Simulation summary

compound, symmetry, case, method, remark, result, observed
InSbSe3, "R3m, #160", on the lattice of BiSbSe3, DFT-HSE06, -, calculated electronic band gap 0.68 eV, "unstrained InSbSe3 (α, orthorhombic): band gap 1.1 eV"
NiPt, "P-6m2, #187", +3.6% uniaxial strain along [0001], MEAM (force field), -, E_strained − E_unstrained 11.55 meV/atom; stress along the uniaxial loading direction (positive for tension) 7.659 GPa, -
Zn3Pt3Si2, Pmmm, at 8 GPa, CHGNet 0.3.0 (machine-learned potential), -, cell volume per atom 14.0 Å3/atom, -
Ge2As2Te5, P-3m1, -1.5% uniaxial strain along [11-20], HSE06@PBE, "doubtful: the k-points may have missed a band edge, or a crossing of bands", calculated electronic band gap 0.46 eV, -
ScAlN2, P4/mmm, -, DFT-PBE, -, c33 372.7 GPa; c44 198.9 GPa, -
Hf2ZrNbO8, Pmm2, "+2.4% biaxial strain in the (010) plane, other dimensions held", PBEsol+SOC, doubtful, average DOS within approximately ±0.4 eV of the Fermi level 0.249 states/eV per atom, -
Au5Cu3Sn8, P2/m, -, SCAN, -, average DOS within approximately ±0.4 eV of the Fermi level 0.323 states/eV per atom, -
Co2TiAg, Pmm2, -, EAM (force field), doubtful: it relaxed to a cell whose proportions differ from the given one's by over 8%; without LO-TO splitting, top zone-centre optical mode 296 cm-1, -
WSnS4, "P-6m2, #187", -, DFT-HSE06, -, calculated electronic band gap 0.55 eV, -
LiHgB2, P-6m2, at 6 GPa, DFT-PBEsol, -, average DOS within approximately ±0.2 eV of the Fermi level 0.300 states/eV per atom; average Fermi velocity 6.097 10⁵ m/s, -
AlB7As8, "Pmm2, #25", -, r2SCAN+D4, -, average electron effective mass 0.33 mₑ, -
ordered GaSb0.5As0.5, "P-4m2, #115", +1.5% biaxial strain in the (100) plane, DFT (LDA), -, lattice parameter c 17.72 Å; calculated density 5.488 g/cm³; mean nearest-neighbour distance 2.532 Å; smallest first-neighbour distance of arsenic 2.479 Å; distance from As to its farthest first-shell neighbor 2.502 Å; perpendicular strain ε_⊥ along the (100) normal -0.828 %, -
SrScFeMnO6, "R3, #146", -, DFT-PBE, -, E_f -2.23 eV per atom, -
KLaPdO3, "C2/m, #12", -1.6% biaxial strain in the (010) plane, SevenNet-l3i5 (machine-learned potential), -, E_strained − E_unstrained 3.493 meV/atom; mean in-plane stress σ_∥ (positive = tensile) -2.197 GPa, -
Zn3Ge2, "P4/mbm, #127", -, DFT-PBE, doubtful, average DOS within approximately ±0.2 eV of the Fermi level 0.509 states/eV per atom, -
Al2B3As5, "R3m, #160", -, PET-OMat-S (machine-learned potential), -, cell volume per atom 17.6 Å3/atom, -
Cu2InGaO4, "P-3m1, #164", -, MACE-MPA-0 (machine-learned potential), -, Hill-averaged shear modulus G_H 43.81 GPa; E_VRH 118.1 GPa; c11 176.9 GPa; c12 83.61 GPa; c13 87.24 GPa; c33 336.9 GPa, -
NaBiZr2O6, "R3, #146", -, DFT-r2SCAN, -, hole effective mass (harmonic mean over directions) 3.543 mₑ, -
Ba2PbTiO6, Fm-3m, at 5 GPa, DFT-r2SCAN, -, cell volume per atom 13.7 Å3/atom, -
Sc2GaN3, "P-6m2, #187", P3m1 order with 33% unlike pairs, DFT-r2SCAN, -, E_f -1.46 eV per atom, -
LaAl2Ge2, "P-3m1, #164", -, DFT-PBE, -, average DOS within approximately ±0.2 eV of the Fermi level 0.367 states/eV per atom, -
ordered Ta0.5Nb0.5Co2, "F-43m, #216", -0.8% uniaxial strain along [001], PET-OMat-S (machine-learned potential), -, E_strained − E_unstrained 0.656 meV/atom; stress along the uniaxial loading direction (positive for tension) -2.064 GPa, -
Sn2Si3C4Ge, R3m, at 3 GPa, revTPSS, -, average DOS within approximately ±0.2 eV of the Fermi level 0.190 states/eV per atom, -
InGaAlP3, P3m1, -, PET-OMAD-S (machine-learned potential), -, E_f -0.36 eV per atom, -
ordered Sn0.875Si0.125, "P-43m, #215", -, DFT-PBEsol, -, cell volume per atom 32.6 Å3/atom, -
Cd2AsCl, R3m, +2.4% biaxial strain in the (0001) plane, DFT-PBEsol, -, E_strained − E_unstrained 8.246 meV/atom; mean in-plane stress σ_∥ (positive = tensile) 1.966 GPa, -
Fe2PtNi, "Pmmm, #47", -1.2% uniaxial strain along [010], DFT-PBEsol, -, a-axis lattice constant 2.619 Å; unit cell dimension b 3.574 Å; lattice parameter c 5.171 Å; calculated density 12.54 g/cm³; mean nearest-neighbour distance 2.478 Å; smallest first-neighbour distance of platinum 2.586 Å, -
CuScW2O8, "P2, #3", -, DFT-PBEsol, -, E_f -2.29 eV per atom, -
monoclinic hafnia, "P21/c, #14", -, GW (G₀W₀@PBE), -, calculated smallest direct gap 5.695 eV, "smallest direct gap 5.61 eV (monoclinic, powder, 300 K, diffuse reflectance)"
Ca8ZnCdO10, "R-3m, #166", -, MACE-MPA-0 (machine-learned potential), -, B_0 111 GPa, -
CuCo7, "P4/mmm, #123", -1.5% biaxial strain in the (001) plane, DFT-PBE, -, cell volume per atom 10.9 Å3/atom, -
RhCu, "P-6m2, #187", +2% biaxial strain in the (0001) plane, DFT-PBEsol, -, average DOS within approximately ±0.2 eV of the Fermi level 1.411 states/eV per atom; average Fermi velocity 2.685 10⁵ m/s; spin polarization near E_F -15.88 %; maximum local spin moment 0.262 Bohr magnetons; E_strained − E_unstrained 12.09 meV/atom; mean in-plane stress σ_∥ (positive = tensile) 7.649 GPa, -